Simulation summary

| crystal | symmetry | case | functional | remark | result | measured |
|---|---|---|---|---|---|---|
| HfGeO₄ | #125 | - | LDA | doubtful | effective mass of electrons 0.54 m0 | - |
| ZrSnP₂Cl₂ | - | sheet | HSE06 | - | calculated E_g^dir 1.427 eV | - |
| Sn3Si5 | R3m | +2% biaxial strain in the (0001) plane | PBE | doubtful | electronic DOS in a window of about ±0.2 eV centered on the Fermi energy 0.033 states/eV per atom | - |
| Li₂W₂O₇ | #2 | - | r2SCAN | - | a-axis lattice constant 5.072 Å; unit-cell parameter b 7.048 Å; lattice constant c 8.343 Å; density ρ 6.010 g/cm³; average nearest-neighbor distance 1.832 Å; shortest O–neighbor distance in the first coordination shell 1.740 Å | a = 5.056, b = 7.05, c = 8.29 Å (single crystal, single-crystal X-ray diffraction, on the paper's own axes) |
| ordered CdTe₀.₅S₀.₅ | #123 | - | PBE | - | atomic volume 25 Å³/atom | - |
| ZrSiS | P4/nmm | +2.4% biaxial strain in the (001) plane | r2SCAN | - | atomic volume 18 Å³/atom | unstrained ZrSiS (P4/nmm): volume 16.95 Å³/atom (diffraction) |
| SnReS4 | P-6m2 | - | rVV10 | - | ΔE_f -0.2 eV atom⁻¹ | - |
| ordered Sb₂S₁.₅Te₁.₅ | #12 | - | MACE-MPA-0+D3(BJ) (machine-learned potential) | - | ΔE_f -0.2 eV atom⁻¹ | - |
| rutile VO2 | P42/mnm | +1.2% uniaxial strain along [001] | SevenNet-0 (machine-learned potential) | - | atomic volume 10 Å³/atom | unstrained VO2 (P42/mnm): volume 9.77 Å³/atom (diffraction) |
| HfWC | #62 | - | PBE | - | electronic DOS in a window of about ±0.4 eV centered on the Fermi energy 0.424 states/eV per atom | - |
| SrAl2SnO6 | R32 | - | PBE | - | effective mass of electrons 0.25 m0 | - |
| NbWAl | #187 | - | PBEsol | - | atomic volume 16 Å³/atom | - |
| VWO₅ | #38 | at the lattice parameters of SnWO₅ | PW91 | - | electronic DOS in a window of about ±0.2 eV centered on the Fermi energy 0.206 states/eV per atom; spin polarisation near the Fermi level 84.93 %; largest local spin magnetic moment μ_spin 1.057 μ_B | - |
| PdPb₂ | #140 | ε_[001] = -1.5%, uniaxial | r2SCAN | - | atomic volume 24 Å³/atom | unstrained PdPb2 (I4/mcm): volume 22.95 Å³/atom (diffraction) |
| TiMoGe₂ | #187 | +1.6% (0001) biaxial strain | SevenNet-l3i5 (machine-learned potential) | - | strain energy 3.339 meV atom⁻¹; average in-plane stress (σ_xx + σ_yy)/2 (tensile > 0) 1.934 GPa | - |
| Eu₃STe₂ | #164 | - | PBE | - | ΔE_f -1.8 eV atom⁻¹ | - |
| wurtzite InN | #186 | -0.5% (112̄0) biaxial strain | PBEsol | - | strain energy 0.578 meV atom⁻¹; average in-plane stress (σ_xx + σ_yy)/2 (tensile > 0) -1.062 GPa | - |
| ordered Mg₀.₅Cd₀.₅Te | #156 | - | optB88-vdW | - | hole eff. mass (directional harmonic avg.) 0.296 m0 | - |
| TiSi3O8 | Immm | - | HSE06 | - | calculated band gap 3.6 eV | - |
| ordered CrP₀.₅As₀.₅ | #187 | at a pressure of 1.5 GPa | PBE | - | a-axis lattice constant 3.500 Å; lattice constant c 5.546 Å; density ρ 5.923 g/cm³; average nearest-neighbor distance 2.432 Å; shortest As–neighbor distance in the first coordination shell 2.491 Å; longest As bond length in the first coordination shell 2.491 Å | - |
| GeSi₂N₄ | #9 | +1% (010) biaxial strain | PBE | - | strain energy 2.830 meV atom⁻¹; average in-plane stress (σ_xx + σ_yy)/2 (tensile > 0) 4.751 GPa | - |
| Ru₅Co | #187 | - | PBEsol | - | density ρ 12.11 g/cm³; average nearest-neighbor distance 2.577 Å; a-axis lattice constant 2.672 Å; lattice constant c 12.51 Å; average of the 12 shortest interatomic distances from the Co site 2.604 Å | - |
| Ag₂CuAl₂ | #71 | -0.5% (001) biaxial strain | EAM (force field) | doubtful: it relaxed to a cell whose proportions differ from the given one's by over 8% | strain energy 0.468 meV atom⁻¹; average in-plane stress (σ_xx + σ_yy)/2 (tensile > 0) -0.933 GPa | - |
| Zr₃TaS₈ | #10 | - | PBE+D3(BJ) | - | atomic volume 21 Å³/atom | - |
| AuCu₅Br₆ | #156 | - | GFN1-xTB (tight binding) | - | hole eff. mass (directional harmonic avg.) 3.299 m0; G_H 9.48 GPa; Young's modulus (Voigt–Reuss–Hill average) 26.65 GPa; elastic stiffness coefficient c11 56.54 GPa; elastic stiffness coefficient c12 39.64 GPa | - |
| diamond cubic Si | - | - | PBE0@PBE | - | calculated E_g^dir 3.912 eV | smallest direct gap 3.4 eV (diamond, approximate) |
| Pt₃PdFe₃ | #146 | - | PBEsol | - | density ρ 14.90 g/cm³; average nearest-neighbor distance 2.628 Å; a-axis lattice constant 7.076 Å; lattice constant c 6.623 Å; average of the 12 shortest interatomic distances from the Pt site 2.692 Å | - |
| normal spinel NiAl₂O₄ | - | - | rigid-ion Morse (force field) | - | bulk elastic modulus 223 GPa | - |
| α-Sn | Fd-3m | - | rSCAN | without LO-TO splitting | highest-frequency Γ mode without LO–TO splitting 189 cm-1 | Sn (alpha-Sn, diamond structure, Fd-3m): highest zone-centre phonon 197 cm⁻¹ (film, Raman spectroscopy) |
| Ge₂N₂O | #36 | ε_[010] = +2%, uniaxial | HSE06@PBE | - | calculated E_g^dir 4.197 eV | - |
| TaC | #194 | - | PBEsol | - | atomic volume 13 Å³/atom | TaC (Fm-3m): volume 11.04 Å³/atom (diffraction) |
| Ga₃V₃N₈ | #6 | ε_[001] = -1.5%, uniaxial | PET-OMat-S (machine-learned potential) | - | atomic volume 13 Å³/atom | - |